Simulation summary

With DFT (r2SCAN), we obtain for Na replacing K (Na<sub>K</sub>) in cesium potassium rhodium fluoride (Cs<sub>2</sub>KRhF<sub>6</sub>) (Fm-3m) (1 in 4) a lattice parameter along the a axis of 8.991 angstrom, a mean distance between the dopant and its 6 nearest neighbours of 2.477 angstrom and a ΔV<sub>atom</sub>/V<sub>atom</sub> of -2.302 %. With DFT (r2SCAN), we obtain for CaYAgIn intermetallic (F-43m) a lattice parameter along the a axis of 7.447 angstrom. With DFT-PBEsol, we obtain for N replacing O (N<sub>O</sub>) (site 2 of 4) in scandium aluminum oxide (Sc<sub>3</sub>AlO<sub>6</sub>) (Cmc2<sub>1</sub>) (1 in 24) a lattice parameter along the a axis of 8.263 angstrom, a unit-cell parameter b of 10.33 angstrom, a cell parameter along the c axis of 5.061 angstrom, a ⟨d<sub>NN</sub>⟩ at the dopant site of 1.862 angstrom and a ΔV<sub>atom</sub>/V<sub>atom</sub> of 0.619 %. With r²SCAN+rVV10, we obtain for NbW2SnS8 (P3m1) a lattice parameter along the a axis of 3.311 angstrom and a cell parameter along the c axis of 24.64 angstrom. Calculations on Nb replacing Ti (Nb<sub>Ti</sub>) in hafnium zirconium titanium oxide (Hf<sub>2</sub>ZrTiO<sub>8</sub>) (P-42m) (1 in 4) with hybrid DFT (HSE06) yield a lattice parameter along the a axis of 5.064 angstrom, a cell parameter along the c axis of 5.049 angstrom, a mean distance between the dopant and its 4 nearest neighbours of 1.967 angstrom and a ΔV<sub>atom</sub>/V<sub>atom</sub> of 0.551 %. With DFT (r2SCAN), we obtain for S replacing As (S<sub>As</sub>) in As<sub>3</sub>Ga<sub>4</sub>In<sub>2</sub>Sb<sub>3</sub> (P31m) (1 in 9) a lattice parameter along the a axis of 7.423 angstrom, a cell parameter along the c axis of 6.981 angstrom, a mean distance between the dopant and its 4 nearest neighbours of 2.598 angstrom and a ΔV<sub>atom</sub>/V<sub>atom</sub> of 0.481 %. Calculations on Nb substituting for Zr in ZrAuZn4 (P6/mmm) (1 in 6) with DFT (r2SCAN) yield a lattice parameter along the a axis of 4.284 angstrom, a cell parameter along the c axis of 5.980 angstrom, a mean distance between the dopant and its 14 nearest neighbours of 2.893 angstrom and a ΔV<sub>atom</sub>/V<sub>atom</sub> of -0.799 %. Calculations on chalcopyrite AlCuSe<sub>2</sub> with DFT (r2SCAN) yield a lattice parameter along the a axis of 5.597 angstrom and a cell parameter along the c axis of 11.04 angstrom. Experiment gives it a = 5.607 Å. With DFT (r2SCAN), we obtain for VRuFePt intermetallic (Pmmm) (remark: doubtful) a lattice parameter along the a axis of 3.595 angstrom, a unit-cell parameter b of 3.824 angstrom and a cell parameter along the c axis of 3.975 angstrom. With r²SCAN+D3(BJ), we obtain for As replacing Mo (As<sub>Mo</sub>) in 3R-MoS<sub>2</sub> (R3m) (1 in 16) a lattice parameter along the a axis of 3.205 angstrom, a cell parameter along the c axis of 18.18 angstrom, a mean distance between the dopant and its 6 nearest neighbours of 2.448 angstrom and a ΔV<sub>atom</sub>/V<sub>atom</sub> of 0.704 %. Calculations on YRh<sub>3</sub>Sn<sub>2</sub> intermetallic (P6mm) with DFT (r2SCAN) yield a lattice parameter along the a axis of 5.681 angstrom and a cell parameter along the c axis of 4.217 angstrom. Calculations on Cd<sub>5</sub>SSe<sub>4</sub> (Immm) with DFT (r2SCAN) yield a lattice parameter along the a axis of 3.989 angstrom, a unit-cell parameter b of 5.649 angstrom, a cell parameter along the c axis of 19.97 angstrom, a mass per unit volume of 6.717 g/cm^3, a mean NN distance of 2.798 angstrom and a minimum nearest-neighbour distance of 2.747 angstrom. Calculations on Fe replacing Ni (Fe<sub>Ni</sub>) in nickel manganese oxide (Ni<sub>2</sub>Mn<sub>3</sub>O<sub>8</sub>) (C2/m) (1 in 8) with DFT (r2SCAN) yield a lattice parameter along the a axis of 9.330 angstrom, a unit-cell parameter b of 5.666 angstrom, a cell parameter along the c axis of 4.857 angstrom, a mean distance between the dopant and its 5 nearest neighbours of 2.001 angstrom and a ΔV<sub>atom</sub>/V<sub>atom</sub> of 0.608 %. Calculations on N replacing O (N<sub>O</sub>) (site 4 of 7) in As<sub>2</sub>HgO<sub>7</sub>Sr (P-1) (1 in 28) with DFT (r2SCAN) yield a lattice parameter along the a axis of 5.814 angstrom, a unit-cell parameter b of 7.327 angstrom, a cell parameter along the c axis of 7.582 angstrom, a ⟨d<sub>NN</sub>⟩ at the dopant site of 1.751 angstrom and a ΔV<sub>atom</sub>/V<sub>atom</sub> of 0.614 %. Calculations on LiZrPdIn intermetallic (F-43m) with DFT (r2SCAN) yield a lattice parameter along the a axis of 6.510 angstrom. Calculations on Cu replacing Ag (Cu<sub>Ag</sub>) (next to 5 Ag, 4 Au and 3 In) in Au<sub>2</sub>Ag<sub>3</sub>In<sub>2</sub> intermetallic (C2/m) (1 in 12) with DFT (r2SCAN) yield a lattice parameter along the a axis of 9.723 angstrom, a unit-cell parameter b of 3.861 angstrom, a cell parameter along the c axis of 7.006 angstrom, a mean distance between the dopant and its 12 nearest neighbours of 2.918 angstrom and a ΔV<sub>atom</sub>/V<sub>atom</sub> of -0.882 %. With DFT (r2SCAN), we obtain for Zn replacing In (Zn<sub>In</sub>) (site 2 of 2) in yttrium indium oxide (Y<sub>3</sub>InO<sub>6</sub>) (R-3) (1 in 4) a lattice parameter along the a axis of 9.471 angstrom, a cell parameter along the c axis of 11.07 angstrom, a mean distance between the dopant and its 6 nearest neighbours of 2.140 angstrom and a ΔV<sub>atom</sub>/V<sub>atom</sub> of -0.960 %. Calculations on AsSb<sub>2</sub>Te<sub>2</sub> (C2/m) with r²SCAN+D3(BJ) yield a lattice parameter along the a axis of 11.82 angstrom, a unit-cell parameter b of 4.168 angstrom, a cell parameter along the c axis of 13.53 angstrom, a mass per unit volume of 6.279 g/cm^3, a mean NN distance of 2.725 angstrom and a conventional unit cell angle β of 114.5 degrees. Calculations on Cs<sub>4</sub>KAu<sub>5</sub> intermetallic (P4/mmm) with DFT (r2SCAN) yield a lattice parameter along the a axis of 4.235 angstrom, a cell parameter along the c axis of 20.75 angstrom, a mass per unit volume of 6.939 g/cm^3, a mean NN distance of 3.538 angstrom and a minimum nearest-neighbour distance of 3.081 angstrom. Calculations on N substituting for S (site 2 of 7) in Nb2Mo2S7Se (Pm) (1 in 14) with r²SCAN+D3(BJ) yield a lattice parameter along the a axis of 5.646 angstrom, a unit-cell parameter b of 3.256 angstrom, a cell parameter along the c axis of 12.31 angstrom, a mean distance between the dopant and its 3 nearest neighbours of 1.998 angstrom and a ΔV<sub>atom</sub>/V<sub>atom</sub> of -0.799 %. Calculations on Sr<sub>3</sub>Pt intermetallic (R-3c) with DFT (r2SCAN) yield a lattice parameter along the a axis of 7.446 angstrom, a cell parameter along the c axis of 21.43 angstrom, a mass per unit volume of 4.433 g/cm^3, a mean NN distance of 3.018 angstrom and an average distance from Pt to its 6 nearest neighbors of 3.018 angstrom. With DFT (r2SCAN), we obtain for cesium copper arsenide (CsCuAs) (P-1) a lattice parameter along the a axis of 4.168 angstrom, a unit-cell parameter b of 6.751 angstrom, a cell parameter along the c axis of 7.343 angstrom, a mass per unit volume of 4.780 g/cm^3, a mean NN distance of 2.727 angstrom and an average distance from Cu to its 5 nearest neighbors of 2.413 angstrom. Calculations on lanthanum gold germanide (LaAu<sub>2</sub>Ge<sub>2</sub>) (I4/mmm) with DFT (r2SCAN) yield a lattice parameter along the a axis of 4.465 angstrom and a cell parameter along the c axis of 10.51 angstrom. In experiments on it, a = 4.422, c = 10.45 Å (ThCr2Si2-type tetragonal, 300 K, powder XRD). With hybrid DFT (HSE06), we obtain for calcium aluminum oxide (CaAl<sub>2</sub>O<sub>4</sub>) (P2<sub>1</sub>/m) a lattice parameter along the a axis of 5.553 angstrom, a unit-cell parameter b of 3.766 angstrom, a cell parameter along the c axis of 7.057 angstrom, a mass per unit volume of 3.628 g/cm^3, a mean NN distance of 1.945 angstrom and a conventional unit cell angle β of 101.4 degrees. When it is measured, a = 5.556, b = 3.763, c = 7.056 Å (on the paper's own axes). When CaAl2O4 (P21/c) is measured, the density is 2.981 g/cm³ (298 K). Calculations on Ti replacing As (Ti<sub>As</sub>) in Ag<sub>2</sub>AsO<sub>6</sub>V (P-1) (1 in 4) with DFT (r2SCAN) yield a lattice parameter along the a axis of 6.242 angstrom, a unit-cell parameter b of 6.488 angstrom, a cell parameter along the c axis of 7.218 angstrom, a mean distance between the dopant and its 4 nearest neighbours of 1.819 angstrom and a ΔV<sub>atom</sub>/V<sub>atom</sub> of 0.277 %. Calculations on Sr2Pt5Ag5 (Pmmm) with DFT (r2SCAN) yield a lattice parameter along the a axis of 4.515 angstrom, a unit-cell parameter b of 5.516 angstrom and a cell parameter along the c axis of 9.545 angstrom. With DFT (r2SCAN), we obtain for Al replacing Sn (Al<sub>Sn</sub>) (site 2 of 3) in Ir<sub>5</sub>Sn<sub>7</sub> intermetallic (I4mm) (1 in 21) a lattice parameter along the a axis of 8.557 angstrom, a cell parameter along the c axis of 6.477 angstrom, a mean distance between the dopant and its 10 nearest neighbours of 2.927 angstrom and a ΔV<sub>atom</sub>/V<sub>atom</sub> of -0.860 %. With DFT (r2SCAN), we obtain for RbKAuBi intermetallic (Ama2) a lattice parameter along the a axis of 6.965 angstrom, a unit-cell parameter b of 7.945 angstrom and a cell parameter along the c axis of 10.95 angstrom. Calculations on Tl substituting for In in La3InO (R-3m) (1 in 7) with DFT (r2SCAN) yield a lattice parameter along the a axis of 7.191 angstrom, a cell parameter along the c axis of 8.809 angstrom, a mean distance between the dopant and its 12 nearest neighbours of 3.600 angstrom and a ΔV<sub>atom</sub>/V<sub>atom</sub> of -0.007 %. With DFT-PBEsol, we obtain for Fe3GaAl (R-3m) a lattice parameter along the a axis of 4.947 angstrom, a cell parameter along the c axis of 18.29 angstrom, a mass per unit volume of 6.791 g/cm^3, a mean NN distance of 2.474 angstrom and a minimum nearest-neighbour distance of 2.467 angstrom. Calculations on Pb<sub>2</sub>SeSnTe<sub>2</sub> (P3m1) with DFT (r2SCAN) yield a lattice parameter along the a axis of 4.499 angstrom and a cell parameter along the c axis of 11.01 angstrom. With DFT (r2SCAN), we obtain for La<sub>2</sub>Ag<sub>3</sub>GaAl<sub>4</sub> intermetallic (P-4m2) a lattice parameter along the a axis of 4.420 angstrom and a cell parameter along the c axis of 10.81 angstrom.